First-principles data

Mn₂BaSb₂ in I4/mmm, tetragonal / DFT-r2SCAN (remark: not the ground state) / density of states within about 0.2 eV of the Fermi level 0.677 states/eV per atom / spin polarisation near the Fermi level -36.02 % / largest spin moment on one atom 3.864 μB [experiment: ordered moment = 3.83 μB (for Mn, at 6 K, by neutron diffraction, on a single crystal)]
Cd₃S₂Te in P3̄m1, trigonal, (112̄0) facet, 6.0 Å thick film / rev-vdW-DF2 / density of states within about 0.2 eV of the Fermi level 0.469 states/eV per atom